Simulation summary

ZrSn3Te8 (R-3m)
functional: r²SCAN+D3(BJ)
atomic volume: 32.1 Å^3/atom

rock-salt NaBr (Fm-3m)
functional: DFT-r2SCAN
atomic volume: 25.9 Å^3/atom
experimental value: volume = 26.65 Å³/atom (305 K, diffraction)

CdFe2SiP (I4mm)
functional: SevenNet-l3i5 (machine-learned potential)
atomic volume: 13.6 Å^3/atom

Au2AgCuIn2 (C2)
functional: MACE-MPA-0 (machine-learned potential)
atomic volume: 19.2 Å^3/atom

Ba2RhPd (R3m)
functional: DFT-HSE06
atomic volume: 38.2 Å^3/atom

rock-salt CaTe (Fm-3m)
functional: PET-OMAD-S (machine-learned potential)
atomic volume: 31.1 Å^3/atom
experimental value: volume = 31.93 Å³/atom (diffraction)

LiMgSeI (R3m)
functional: DFT-r2SCAN
atomic volume: 28.7 Å^3/atom

CrFeCoPb (F-43m)
functional: HISS
remark: doubtful
atomic volume: 17.9 Å^3/atom

AsAt3 (R-3), at 1.5 GPa
functional: HSE06+D3
atomic volume: 36.7 Å^3/atom

Mg2Zn3Se4Te (Imm2), 8 GPa
functional: DFT (LDA)
atomic volume: 21.8 Å^3/atom

zinc tungsten oxide (I41/a)
functional: DFT-HSE06
atomic volume: 11.7 Å^3/atom
experimental value: ZnWO4 (P2/c): volume = 11.03 Å³/atom (diffraction)

NbS2F2 (P-1), 4 GPa
functional: r²SCAN+D3(BJ)
atomic volume: 15.2 Å^3/atom

Zr2RuZn (P4/mmm)
functional: PET-OMat-S (machine-learned potential)
atomic volume: 18.1 Å^3/atom

InZr4Cu (P4/mmm)
functional: DFT-r2SCAN
atomic volume: 21.0 Å^3/atom

Au2Zn3 (P-3m1)
functional: DFT-r2SCAN
atomic volume: 17.2 Å^3/atom

Zr2NbTaN4 (Pmm2)
functional: AM05
atomic volume: 11.1 Å^3/atom

MgLaSn (P4/nmm)
functional: MACE-MPA-0 (machine-learned potential)
atomic volume: 28.4 Å^3/atom

M'-yttrium orthotantalate, biaxial ε_∥ = +2%, (100) plane
functional: DFT-r2SCAN
atomic volume: 12.6 Å^3/atom
experimental value: unstrained YTaO4 (P2/c): volume = 12.25 Å³/atom (diffraction)

hexagonal lithium iodate, 5 GPa
functional: PET-MAD-S 1.6+D3(BJ) (machine-learned potential)
atomic volume: 11.6 Å^3/atom
experimental value: LiIO3 (P63) at ambient pressure: volume = 13.44 Å³/atom (diffraction)

BaMgSi (Pnma)
functional: PET-OMAD-S (machine-learned potential)
atomic volume: 26.7 Å^3/atom
experimental value: BaMgSi (P4/nmm): volume = 27.88 Å³/atom (diffraction)

MgY2SiO6 (I4/m)
functional: DFT-PBEsol
atomic volume: 10.1 Å^3/atom

MnCo4Ga3 (R-3m), biaxial ε_∥ = -1.2%, (0001) plane
functional: DFT-r2SCAN
atomic volume: 11.4 Å^3/atom

NaNbO3 (P4mm)
functional: MACE-MPA-0 (machine-learned potential)
atomic volume: 13.2 Å^3/atom
experimental value: NaNbO3 (Pbcm): volume = 11.88 Å³/atom (diffraction)

trigonal elemental selenium (P3121), biaxial ε_∥ = -2.25%, (10-10) plane
functional: HSE06+D3
atomic volume: 29.2 Å^3/atom
experimental value: unstrained Se (P3121): volume = 27.26 Å³/atom (diffraction)

AuZn5 (P-62m), 7.5 GPa
functional: TM
atomic volume: 13.4 Å^3/atom

In3Ga4P4As3 (R3m)
functional: PET-MAD-S 1.6 (machine-learned potential)
atomic volume: 23.6 Å^3/atom

Ti4Bi2Sb5As (Amm2), biaxial ε_∥ = -2.4%, (010) plane
functional: PET-OMat-S (machine-learned potential)
atomic volume: 21.4 Å^3/atom

Hf2TiS3 (P-62c)
functional: DFT-HSE06
atomic volume: 16.3 Å^3/atom

Ba2AuCu (Fm-3m)
functional: DFT-r2SCAN
atomic volume: 31.1 Å^3/atom

Sc6Zn2CO (Fm-3m)
functional: AM05
atomic volume: 16.9 Å^3/atom

ZrVPb (I4/mmm)
functional: DFT-PBEsol
atomic volume: 19.8 Å^3/atom

CdHgZn6Se8 (P3m1)
functional: Stillinger-Weber (force field)
atomic volume: 24.0 Å^3/atom